crystal & space group & system & measured & method & remark & result \\
\hline
Pt$_{3}$SeS$_{3}$Te$_{2}$ & P3m1 & neutral native sulfur interstitial (S$_{\mathrm{i}}$), 36-atom cell & - & r2SCAN meta-GGA & - & electronic density of states near the Fermi level (within about 0.4 eV) 0.295 states/eV per atom \\
AuCu$_{3}$ & I4/mmm & lithium incorporated on the copper sublattice (LiCu) (site 1 of 2), 1 in 24 & - & HSE06 hybrid DFT & - & ΔE$_{sub}$ -0.59 eV \\
FeB & Cmcm & nickel incorporated on the iron sublattice (NiFe), 1 in 12 & - & r2SCAN meta-GGA & - & a-axis lattice constant 2.916 Å; unit-cell edge length b 7.564 Å; unit-cell edge length c 2.921 Å; average nearest-neighbor distance at the 7-coordinate dopant site 2.150 Å; relative change in volume per atom -0.077 % \\
Cr$_{2}$WMoN$_{4}$(11-20) & P-6m2 & 4.2 Å film & - & r2SCAN meta-GGA & - & electronic density of states near the Fermi level (within about 0.2 eV) 0.533 states/eV per atom \\
Zr4ZnGa & I422 & - & - & r2SCAN-L & - & electronic density of states near the Fermi level (within about 0.4 eV) 1.022 states/eV per atom \\
Mn$_{2}$Cr$_{6}$Co & Immm & - & - & MEAM (force field) & doubtful: it relaxed to a cell whose proportions differ from the given one's by over 8% & Hill-averaged shear modulus G$_{H}$ 54.40 GPa; E$_{Hill}$ 147.5 GPa; maximum zone-centre phonon frequency ω$_{max}$ of the modelled cell 268.7 cm⁻¹; ΔH$_{mix}$ relative to Mn$_{8}$Co (I4/mmm) and Cr$_{8}$Co (I4/mmm) -62.27 meV per atom; Poisson's ratio (Hill) 0.355; polycrystalline longitudinal sound velocity 5.722 km s⁻¹ \\
Ba2BiTaO6 & R-3 & - & Ba2BiTaO6 (R-3): band gap 3.2 eV (film, 40 nm, optical absorption) & LC-ωPBE & - & computed maximum gap around the Fermi energy 8.527 eV; computed occupied-unoccupied gap 8.527 eV \\
Hf$_{2}$NbSb & P4/mmm & tantalum incorporated on the niobium sublattice (TaNb), 1 in 8 & - & OFR2 & - & electronic density of states near the Fermi level (within about 0.4 eV) 0.650 states/eV per atom \\
Zn$_{2}$Si$_{2}$PSbAs$_{2}$ & C2 & - & - & PET-MAD-S 1.6+D3(BJ) (machine-learned potential) & - & bulk modulus K 71 GPa \\
1T-TiSe2 & P-3m1 & O substituting for Se, 1 in 18 & - & r2SCAN+D3(BJ) & - & a-axis lattice constant 3.504 Å; unit-cell edge length c 6.077 Å; average nearest-neighbor distance at the 3-coordinate dopant site 1.974 Å; relative change in volume per atom -1.365 % \\
Zr2CrN3 & Immm & (001) surface, 9.3 Å film & - & r2SCAN+rVV10 & - & net magnetic moment μ 0.54 μB/atom \\
antifluorite Mg$_{2}$C & - & rhodium incorporated on the magnesium sublattice (RhMg), 3.85% Rh & - & r2SCAN meta-GGA & doubtful: the cell's symmetry or starting geometry may have kept it from a lower structure & a-axis lattice constant 5.417 Å; average nearest-neighbor distance at the 4-coordinate dopant site 2.395 Å; relative change in volume per atom -0.320 % \\
TiTa2NbC4 & P4mm & (110) surface, 11.0 Å film & - & GGA-PBEsol & - & WF 3.70 eV \\
Sr$_{2}$ScSbO$_{6}$ & I4/m & neutral antisite antimony on the strontium sublattice (SbSr), 30-atom cell & - & r2SCAN meta-GGA & - & computed maximum gap around the Fermi energy 2.282 eV; computed occupied-unoccupied gap 0.627 eV \\
FePt$_{5}$Zn$_{4}$(110) & P4/mmm & 7.9 Å film & - & r2SCAN meta-GGA & - & E$_{surf}$ 1.89 J m⁻² \\
MoPd$_{9}$Ag$_{2}$ & P4/mmm & neutral missing palladium atom (VPd) (site 2 of 4), 24-atom cell & - & GGA-PBEsol & - & electronic density of states near the Fermi level (within about 0.4 eV) 0.955 states/eV per atom \\
Ce2O2S & P-3m1 & - & - & GGA-PBEsol & doubtful: the smearing may have much effect on the result & net magnetic moment μ 0.40 μB/atom \\
anticotunnite Mg$_{2}$Si(001) & - & 16.0 Å film & - & EV93 & - & WF 3.32 eV \\
Mg$_{2}$Sc$_{2}$MnS$_{6}$ & - & (110) film, about 10 Å thick (on the ordered crystal's own axes), with Se for the outermost S & - & HISS & - & computed band gap 2.78 eV \\
Ti$_{2}$Ru$_{3}$BiSb & Cm & - & - & r2SCAN meta-GGA & - & mean atomic volume 17.3 Å3/atom \\
Pt$_{3}$Cu$_{2}$Al$_{3}$ & P4mm & neutral interstitial hydrogen atom (H$_{\mathrm{i}}$), 32-atom cell, from the pure elements & - & r2SCAN+SOC & doubtful: it includes the strain energy of another functional's geometry & defect formation enthalpy ΔH$_{f}$ 0.59 eV \\
Hf3ZrS8 & R-3m & sheet, 2 layers & - & PET-OMAD-S+D3(BJ) (machine-learned potential) & - & energy of cleavage 0.62 J m⁻² \\
Hf$_{3}$STe$_{5}$ & P3m1 & selenium incorporated on the tellurium sublattice (SeTe) (site 5 of 5), 1 in 20 & - & PET-OMat-S (machine-learned potential) & doubtful: it includes the strain energy of another functional's geometry & ΔE$_{sub}$ -0.71 eV \\
RuO2 & P42/mnm & H substituting for O, 1 in 16 & - & HSE06 hybrid DFT & - & electronic density of states near the Fermi level (within about 0.4 eV) 0.248 states/eV per atom \\
PdTe2 & P-3m1 & Nb substituting for Pd, 1 in 9 & - & r2SCAN meta-GGA & - & a-axis lattice constant 4.015 Å; unit-cell edge length c 5.532 Å; average nearest-neighbor distance at the 6-coordinate dopant site 2.781 Å; relative change in volume per atom 3.066 % \\
CsGaO$_{2}$ & C2/m & - & - & HSE06 hybrid DFT & - & Hill-averaged shear modulus G$_{H}$ 44.70 GPa; E$_{Hill}$ 118.2 GPa; Poisson's ratio (Hill) 0.323; polycrystalline longitudinal sound velocity 5.062 km s⁻¹; v$_{t}$ (polycrystal) 2.591 km s⁻¹; Debye temperature from elastic constants 353.3 K \\
InGa3P3Sb & P3m1 & (11-20) surface, 10.1 Å film & - & r2SCAN meta-GGA & - & ionisation energy 5.04 eV \\
hexagonal Ni$_{3}$Sn(10-10) & - & 13.6 Å film & - & vdW-DF3-opt2 & - & WF 4.67 eV \\
MnC6N6H8O2 & C2/m, no. 12 & - & - & PBEsol+DMFT & - & largest screened d-shell local moment in the paramagnetic phase 4.791 μB; max. instantaneous d moment 4.812 μB \\
Al$_{4}$PAsSb$_{2}$ & I-4 & neutral missing antimony atom (VSb) (site 2 of 2), 40-atom cell & - & TASK & - & total magnetic moment per cell 0.989 μB; maximum local spin moment 0.060 μB \\
Hf$_{2}$Sn$_{2}$PtSe$_{10}$ & - & arsenic incorporated on the selenium sublattice (AsSe) (site 3 of 10) in a sheet, 5% As & - & HSE06 hybrid DFT & - & computed maximum gap around the Fermi energy 0.998 eV; computed occupied-unoccupied gap 0.000 eV; maximum local spin moment 0.156 μB \\
HfPt$_{9}$Zn$_{2}$ & P4/mmm & neutral interstitial boron atom (B$_{\mathrm{i}}$), 24-atom cell & - & r2SCAN+SOC & - & electronic density of states near the Fermi level (within about 0.4 eV) 0.508 states/eV per atom \\